Simulation summary

1. BeF2 (P6222), Ga substituting for Be, 1 in 9: HSE06@PBE computed widest gap near the Fermi level 5.259 eV, computed gap between filled and empty levels 1.933 eV, net spin moment of the cell 1 μB, largest spin moment on one atom 0.361 μB
2. orthorhombic Al8As7Bi (Pmm2, #25), neutral missing Al atom (VAl) (site 3 of 6), simulation box of 32 atoms: HSE06 hybrid DFT computed widest gap near the Fermi level 0.840 eV, computed gap between filled and empty levels 0.000 eV
3. tetragonal HfZrGe2O8 (I-4m2, #119), In dopant on a Ge site (InGe) (site 1 of 2), substitution level 1/6: DFT-LDA computed widest gap near the Fermi level 3.659 eV, computed gap between filled and empty levels 0.000 eV
4. wurtzite zinc sulphide (P63mc, #186), Se dopant on a S site (SeS), substitution level 1/18: DFT (PBEsol) computed widest gap near the Fermi level 1.888 eV, computed gap between filled and empty levels 1.888 eV; vs measured: undoped ZnS (2H, P63mc): band gap 3.91 eV (2 K, gap at Gamma)
5. Ga2SeS, sheet: HSE06@PBE computed widest gap near the Fermi level 2.888 eV, computed gap between filled and empty levels 2.888 eV
6. tetragonal Ge2SiN4 (I-42d, #122), neutral missing Si atom (VSi), simulation box of 28 atoms: DFT (PBEsol) computed widest gap near the Fermi level 1.706 eV, computed gap between filled and empty levels 0.000 eV
7. chalcopyrite CuGaSe2 (I-42d): PBE0 computed widest gap near the Fermi level 2.223 eV, computed gap between filled and empty levels 2.223 eV; vs measured: band gap 1.68 eV (chalcopyrite, 300 K)
8. tetragonal Sc2InAlN4 (I-4m2, #119), Cd dopant on a Sc site (CdSc) (site 1 of 2), substitution level 1/8: DFT (PBEsol) (remark: doubtful) computed widest gap near the Fermi level 1.542 eV
9. tetragonal HfSnGe2O8 (I-4, #82): r2SCAN meta-GGA computed widest gap near the Fermi level 2.780 eV, computed gap between filled and empty levels 2.780 eV
10. triclinic Ge5Si2 (P-1, #2): PBEsol0 computed widest gap near the Fermi level 1.685 eV, computed gap between filled and empty levels 1.685 eV
11. monoclinic HfVO4 (P21, #4), neutral interstitial Li (Li_i), simulation box of 24 atoms: PBE0 (remark: doubtful) computed widest gap near the Fermi level 1.950 eV
12. trigonal MgZnO2 (P3m1, #156), La dopant on a Mg site (LaMg) (site 2 of 2), substitution level 1/8: DFT (PBE) computed widest gap near the Fermi level 1.563 eV, computed gap between filled and empty levels 0.000 eV; vs measured: Mg0.5Zn0.5O (alloy): band gap 4.5 eV (film, metastable solid solution)
13. Al6PAs5 (P3m1), neutral P-on-As antisite (site 4 of 5), 36-atom cell: PBE+D3 computed widest gap near the Fermi level 1.397 eV, computed gap between filled and empty levels 1.397 eV
14. tetragonal Rb4HCl3 (P4/mmm, #123), Se dopant on a Cl site (SeCl) (site 1 of 2), substitution level 1/12: PBE+D3(BJ) computed widest gap near the Fermi level 3.337 eV, computed gap between filled and empty levels 0.000 eV
15. Si6GeC5 (P31m), neutral Si-on-C antisite (site 1 of 2), 36-atom cell: RPBE+D3 computed widest gap near the Fermi level 0.895 eV, computed gap between filled and empty levels 0.895 eV
16. trigonal Na3Cl2I (P-3m1, #164), Se dopant on an I site (SeI), ε_biaxial = +2.4%, strain plane (0001) in the ordered-cell basis, doping level 1/4: DFT (PBE) computed widest gap near the Fermi level 2.571 eV, computed gap between filled and empty levels 0.000 eV
17. trigonal In4Se3S (P3m1, #156), neutral S-on-Se antisite defect (SSe) (site 1 of 3), simulation box of 32 atoms: HSE06@PBE computed widest gap near the Fermi level 1.130 eV, computed gap between filled and empty levels 1.130 eV
18. monoclinic Zn3S2Se (Cm, #8), P dopant on a Se site (PSe) (site 2 of 2), substitution level 1/6: HSE06 hybrid DFT computed widest gap near the Fermi level 1.975 eV, computed gap between filled and empty levels 0.339 eV, net spin moment of the cell 1 μB, largest spin moment on one atom 0.209 μB
19. magnesia, As dopant on an O site (AsO), substitution level 1/16: r²SCAN0 computed widest gap near the Fermi level 4.151 eV, computed gap between filled and empty levels 0.000 eV, net spin moment of the cell 1 μB, largest spin moment on one atom 0.363 μB; vs measured: undoped MgO (Fm-3m): band gap 7.8 eV
20. In4AlGaP4As2 (P2): HSE06@PBE computed widest gap near the Fermi level 1.434 eV, computed gap between filled and empty levels 1.434 eV
21. rhombohedral GaAlO3 (R3c, #161), neutral Ga-on-Al antisite defect (GaAl), simulation box of 40 atoms: DFT (PBEsol) computed widest gap near the Fermi level 3.818 eV, computed gap between filled and empty levels 3.818 eV; vs measured: GaAlO3 (alloy, R-3c): band gap 6.45 eV (film, XPS energy-loss onset)
22. theta-Al2O3 (C2/m): PBE0@PBE computed widest gap near the Fermi level 7.211 eV, computed gap between filled and empty levels 7.211 eV; vs measured: band gap 7.4 eV (θ)
23. Ga3AlAs4 (Cm): PBE0@PBE computed widest gap near the Fermi level 1.744 eV, computed gap between filled and empty levels 1.744 eV; vs measured: Ga0.75Al0.25As (alloy, F-43m): band gap 1.81 eV (film, 300 K, direct, reflectivity)
24. Li2ClBr (P4/mmm), neutral Cl-on-Br antisite, 32-atom cell: HSE06@PBE computed widest gap near the Fermi level 6.556 eV, computed gap between filled and empty levels 6.556 eV
25. ZrTi3O8 (Cm): DFT (PBEsol) computed widest gap near the Fermi level 2.256 eV, computed gap between filled and empty levels 2.256 eV
26. MgSnO2 (Pm): PBEsol+D3(BJ) computed widest gap near the Fermi level 1.750 eV, computed gap between filled and empty levels 1.750 eV
27. triclinic Zn6SSe5 (P1, #1): HSE06@PBE computed widest gap near the Fermi level 2.518 eV, computed gap between filled and empty levels 2.518 eV
28. ScAl2N3 (Immm), Sn substituting for Al, 1 in 10: DFT (PBEsol) computed widest gap near the Fermi level 1.500 eV, computed gap between filled and empty levels 0.000 eV
29. cadmium(II) iodide, Ga dopant on a Cd site (GaCd) in a sheet, substitution level 1/12: HSE06 hybrid DFT computed widest gap near the Fermi level 1.329 eV, computed gap between filled and empty levels 0.807 eV, net spin moment of the cell 1 μB, largest spin moment on one atom 0.333 μB
30. monoclinic H4MnO2Cl2 (C2/m, #12), Se dopant on a Cl site (SeCl), substitution level 1/8: PBEsol+U (remark: not the ground state) computed widest gap near the Fermi level 3.018 eV, computed gap between filled and empty levels 0.000 eV
31. Sn2GeSi3N8 (Pm): PBE+D3 computed widest gap near the Fermi level 1.905 eV, computed gap between filled and empty levels 1.905 eV
32. Y3TlZnP4 (P-43m): HSEsol computed widest gap near the Fermi level 1.454 eV, computed gap between filled and empty levels 1.454 eV